Calculated properties

compound; symmetry; method; result; measured
Mg2Zn7V6O24; I-4; HSE06; volume 11.5 Å³ per atom; -
Ta9IrSb2; P-3, No. 147; r2SCAN+rVV10; "density 16.09 g/cm³; energy above competing phases 70 meV/atom; cohesive energy 7.59 eV/atom; states at Fermi level 0.66 per eV per atom"; -
BF3 (boron trifluoride); Pm-3m, No. 221; HSE06; calculated least direct gap 9.13 eV; -
O3-lithium titanium disulfide; -; r2SCAN; volume 16.2 Å³ per atom; LiTiS2 (P-3m1): volume = 16.03 Å³/atom (diffraction)